Calculated properties

According to HSE06 hybrid DFT, CaMg3Si4O12 (C2) has a computed energy band gap of 6.73 eV. According to HSE06 hybrid DFT, Zn4Fe4Rh3RuO16 (C2/m) has a computed energy band gap of 1.37 eV. According to r²SCAN+rVV10, orthorhombic zinc monoantimonide has a computed energy band gap of 0.34 eV. In the lab, it shows a band gap of 0.5 eV. According to HSE06 hybrid DFT, LaCuSe2 (P21/c) has a computed energy band gap of 1.69 eV. According to r2SCAN meta-GGA, PrEuPd4 (F-43m) (remark: 4f levels left out) has a computed energy band gap of 0.00 eV. According to HSE06 hybrid DFT, MgCdZn2Te4 (I-42m) has a computed energy band gap of 2.24 eV. At the HSE06 hybrid DFT level, As4Te3Se3 (Cm) shows a computed energy band gap of 0.57 eV. In experiments on As2Se1.5Te1.5 (alloy, amorphous), the optical gap is 0.94 eV (optical absorption edge). At the r2SCAN meta-GGA level, Cr6CN2 (P-31m) shows a computed energy band gap of 0.00 eV. According to r2SCAN meta-GGA, Zr15MoO32 (P1) has a computed energy band gap of 1.91 eV. At the HSE06 hybrid DFT level, tin(IV) carbonate (R-3) shows a computed energy band gap of 5.07 eV. According to r²SCAN+rVV10, NaAgSb2 (Cmcm) has a computed energy band gap of 0.00 eV. At the HSE06 hybrid DFT level, LuAl3C3 (P63/mmc) shows a computed energy band gap of 0.70 eV. According to DD-r²SCANH with spin-orbit coupling, yttrium oxynitrate (Pcca) has a computed energy band gap of 6.09 eV. At the r2SCAN meta-GGA level, spinel LiTi2O4 (Fd-3m) shows a computed energy band gap of 0.00 eV. According to an optimally tuned hybrid with spin-orbit coupling, SrGaSiH (P3m1) has a computed energy band gap of 0.82 eV. According to HSE06 hybrid DFT, NiGa11Se30 (P1) has a computed energy band gap of 0.46 eV.